DFT results

Compound, Space group, System, Functional, Remark, Result, experimental value
Pb₂P₂Te₅, "P3̄m1, no. 164", -, BEEF-vdW, doubtful: the gap is so narrow that the bands may be inverted, hole mass (harmonic mean over directions) 0.176 m_e, -
Cd₂SnS₂Se, "P3m1, no. 156", -, HSEsol, -, volume 21.8 Å³/atom, -
1T-titanium diselenide, "P3̄m1, no. 164", uniaxially strained by +2.4% along [112̄0], N12-SX, -, computed band gap 0.00 eV, "unstrained TiSe2 (1T, normal state (1x1x1), P-3m1): band gap 0.08 eV (300 K, ARPES)"
intermetallic Ta₂W₃V₄, "P3̄m1, no. 164", -, DFT (r2SCAN), -, volume 15.1 Å³/atom, -
intermetallic RuNi₃Al₄, "Im3̄m, no. 229", -, DFT-PBEsol, -, formation energy -0.68 eV/atom, -
copper cobalt bromide Cu₂CoBr₄, "I4̄2m, no. 121", -, DFT-PBEsol, -, net magnetic moment 0.43 μB/atom, -
Ga₄SiO₈, "C2/m, no. 12", "+4.5% biaxial strain parallel to (001), zero out-of-plane strain", hybrid DFT (HSE06), -, computed band gap 3.74 eV, -
InGa₃Al₂P₂As₄, "P1, no. 1", -, DFT (LDA), -, hole mass (harmonic mean over directions) 0.169 m_e; energy of mixing from Ga2AlPAs2 and In2AlPAs2 in the Cm structure 8.556 meV/atom, -